Computed values

1. Pb2SeTe in P-6m2: r2SCAN mass per unit volume 6.511 g/cm³, average nearest-neighbor distance 3.069 Å, cell parameter a 5.386 Å, c 18.91 Å, mean Pb-site bond distance (CN = 4) 3.101 Å
2. NbMoAgAl5 intermetallic in No. 25: r2SCAN mass per unit volume 5.731 g/cm³, average nearest-neighbor distance 2.669 Å, cell parameter a 3.725 Å, cell parameter along the b axis 3.810 Å, c 8.813 Å, mean Ag-site bond distance (CN = 12) 2.825 Å
3. Rb2TeBr5Cl in I4: r2SCAN mass per unit volume 3.865 g/cm³, average nearest-neighbor distance 2.889 Å, cell parameter a 7.619 Å, c 10.86 Å, mean nearest-neighbor distance d_NN(Br) 2.715 Å, mean nearest-neighbor distance d_NN(Cl) 2.562 Å
4. InGaS3 in P63/mmc: r2SCAN mass per unit volume 4.406 g/cm³, average nearest-neighbor distance 2.458 Å, cell parameter a 3.965 Å, c 15.54 Å, mean first-shell distance ⟨R⟩ for the S site 2.536 Å
5. Ir2SnPb3 intermetallic in No. 224: r2SCAN mass per unit volume 13.16 g/cm³, average nearest-neighbor distance 2.846 Å, cell parameter a 6.572 Å, mean interatomic distance between tin and its 4 nearest neighbouring atoms 2.846 Å, mean interatomic distance between lead and its 4 nearest neighbouring atoms 2.846 Å
6. tantalum silicide (Ta5Si) in No. 166: r2SCAN mass per unit volume 14.61 g/cm³, average nearest-neighbor distance 2.770 Å, cell parameter a 5.378 Å, c 12.70 Å, mean first-shell distance ⟨R⟩ for the Ta site 2.961 Å [measured: Ta5Si (hexagonal): density = 12.86 g/cm³ (theoretical density)]
7. anti-ThCr2Si2-type Er2BiO2: PBEsol mass per unit volume 9.621 g/cm³, average nearest-neighbor distance 2.467 Å, cell parameter a 3.783 Å, mean Er-site bond distance (CN = 4) 2.191 Å [measured: a = 3.845 Å (powder)]
8. nickel silver nitride (Ni3AgN) in No. 221, -1.5% biaxial strain in the (001) plane: r2SCAN mass per unit volume 9.226 g/cm³, average nearest-neighbor distance 2.033 Å, shortest Ag–X distance (X in the first shell) 2.641 Å, distance from silver to the furthest atom in its first coordination sphere 2.680 Å, out-of-plane strain ε_⊥ for the (001) orientation 1.381 %
9. NiAu4In intermetallic in No. 123: r2SCAN mass per unit volume 15.63 g/cm³, average nearest-neighbor distance 2.772 Å, cell parameter a 3.110 Å, c 10.55 Å, mean In-site bond distance (CN = 12) 2.994 Å
10. Sc2SSeTe in No. 11: r²SCAN+D3(BJ) mass per unit volume 4.291 g/cm³, average nearest-neighbor distance 2.611 Å, cell parameter a 6.704 Å, cell parameter along the b axis 3.883 Å, c 10.16 Å, conventional-cell β 105.9 °
11. ordered LaAlSe1.5S0.5 in No. 6: HSE06 mass per unit volume 5.311 g/cm³, average nearest-neighbor distance 2.663 Å, cell parameter a 5.913 Å, cell parameter along the b axis 4.101 Å, c 7.745 Å, conventional-cell β 90.03 °
12. thallium tin telluride (Tl2SnTe) in No. 122: r2SCAN mass per unit volume 6.923 g/cm³, average nearest-neighbor distance 2.903 Å, cell parameter a 6.742 Å, c 13.83 Å, mean Tl-site bond distance (CN = 4) 2.947 Å
13. indium aluminum nitride (InAl2N3) in No. 44: r2SCAN mass per unit volume 4.899 g/cm³, average nearest-neighbor distance 1.927 Å, cell parameter a 3.212 Å, cell parameter along the b axis 9.716 Å, c 4.579 Å, mean N-site bond distance (CN = 4) 1.985 Å
14. AgAuICl in Cm: PBEsol mass per unit volume 5.916 g/cm³, average nearest-neighbor distance 2.405 Å, cell parameter a 7.938 Å, cell parameter along the b axis 5.062 Å, c 6.529 Å, conventional-cell β 91.47 °
15. Pd3In intermetallic in No. 221, +1.6% uniaxial strain along [110]: r2SCAN mass per unit volume 11.24 g/cm³, average nearest-neighbor distance 2.819 Å, shortest Pd–X distance (X in the first shell) 2.819 Å, distance from palladium to the furthest atom in its first coordination sphere 2.873 Å, average transverse strain -0.623 %
16. CaFeO2 in C2/m: r2SCAN mass per unit volume 4.476 g/cm³, average nearest-neighbor distance 2.078 Å, mean interatomic distance between iron and its 4 nearest neighbouring atoms 1.937 Å
17. Pd3Cu2Ge in Cmmm: PBEsol mass per unit volume 10.69 g/cm³, average nearest-neighbor distance 2.584 Å, cell parameter a 3.997 Å, cell parameter along the b axis 11.71 Å, c 3.445 Å, mean Pd-site bond distance (CN = 12) 2.679 Å
18. Zn2Cu in P4/nmm: PBEsol mass per unit volume 8.317 g/cm³, average nearest-neighbor distance 2.555 Å, cell parameter a 2.765 Å, c 10.15 Å, mean first-shell distance ⟨R⟩ for the Zn site 2.693 Å [measured: Zn2Cu (danbaite, cubic): density = 7.36 g/cm³ (calculated from cell, X-ray)]
19. ordered BaCdSi0.25Ge0.75 in No. 107: r2SCAN mass per unit volume 5.946 g/cm³, average nearest-neighbor distance 3.055 Å, cell parameter a 6.630 Å, c 15.82 Å, mean Ba-site bond distance (CN = 9) 3.485 Å
20. BeCdPo2 in No. 31: HSE06 mass per unit volume 7.228 g/cm³, average nearest-neighbor distance 2.615 Å, cell parameter a 4.397 Å, cell parameter along the b axis 8.965 Å, c 6.287 Å, mean first-shell distance ⟨R⟩ for the Po site 2.570 Å
21. Sc3AsSe3Te3 in No. 160: r²SCAN+D3(BJ) mass per unit volume 5.217 g/cm³, average nearest-neighbor distance 2.748 Å, cell parameter a 3.958 Å, c 58.39 Å, mean Sc-site bond distance (CN = 6) 2.797 Å
22. BaCuSn in Imm2: r2SCAN mass per unit volume 6.331 g/cm³, average nearest-neighbor distance 2.991 Å, cell parameter a 4.854 Å, cell parameter along the b axis 8.331 Å, c 8.292 Å, mean Cu-site bond distance (CN = 3) 2.821 Å
23. hafnium nickel germanide (HfNi2Ge) in No. 194: r2SCAN mass per unit volume 10.93 g/cm³, average nearest-neighbor distance 2.479 Å, cell parameter a 4.012 Å, c 8.030 Å, mean Hf-site bond distance (CN = 8) 2.673 Å
24. RbCdYBrCl5 in No. 1: HSE06 mass per unit volume 2.921 g/cm³, average nearest-neighbor distance 2.733 Å, cell parameter a 6.918 Å, cell parameter along the b axis 6.981 Å, c 7.354 Å, mean interatomic distance between bromine and its 2 nearest neighbouring atoms 2.789 Å
25. CaAg2S2 in I41/amd: HSE06 mass per unit volume 4.827 g/cm³, average nearest-neighbor distance 2.484 Å, cell parameter a 5.913 Å, c 12.59 Å, mean Ca-site bond distance (CN = 6) 2.927 Å
26. B2 FeSi, +1% biaxial strain in the (001) plane: r2SCAN mass per unit volume 6.777 g/cm³, average nearest-neighbor distance 2.373 Å, shortest Si–X distance (X in the first shell) 2.373 Å, distance from silicon to the furthest atom in its first coordination sphere 2.373 Å, out-of-plane strain ε_⊥ for the (001) orientation -0.533 % [measured: unstrained FeSi (cubic, P213): density = 6.1 g/cm³ (298 K)]
27. scandium zinc indium silicide (Sc3ZnIn3Si2) in No. 189: r2SCAN mass per unit volume 5.640 g/cm³, average nearest-neighbor distance 2.745 Å, cell parameter a 7.162 Å, c 3.983 Å, mean Zn-site bond distance (CN = 9) 2.769 Å
28. RbLiCaSe2 in I-4m2: HSE06 mass per unit volume 3.083 g/cm³, average nearest-neighbor distance 2.993 Å, cell parameter a 4.617 Å, c 14.68 Å, mean Ca-site bond distance (CN = 4) 2.764 Å
29. Ca2Ga2Se5 in P-3m1: HSE06+D3 mass per unit volume 4.329 g/cm³, average nearest-neighbor distance 2.541 Å, cell parameter a 4.023 Å, c 16.82 Å, mean Ga-site bond distance (CN = 4) 2.476 Å
30. Cd3BeSeTe3 in No. 160: HSE06 mass per unit volume 5.525 g/cm³, average nearest-neighbor distance 2.608 Å, cell parameter a 4.395 Å, c 43.55 Å, mean Be-site bond distance (CN = 4) 2.527 Å
31. molybdenum vanadium tantalum carbide (MoV2TaC4) in No. 25: r2SCAN mass per unit volume 8.956 g/cm³, average nearest-neighbor distance 2.101 Å, cell parameter a 3.033 Å, cell parameter along the b axis 4.307 Å, c 6.059 Å, mean Mo-site bond distance (CN = 6) 2.174 Å
32. HfMo3Zr2C2N4 in No. 38: r2SCAN mass per unit volume 8.955 g/cm³, average nearest-neighbor distance 2.172 Å, cell parameter a 4.495 Å, cell parameter along the b axis 4.503 Å, c 13.36 Å, mean interatomic distance between hafnium and its 6 nearest neighbouring atoms 2.231 Å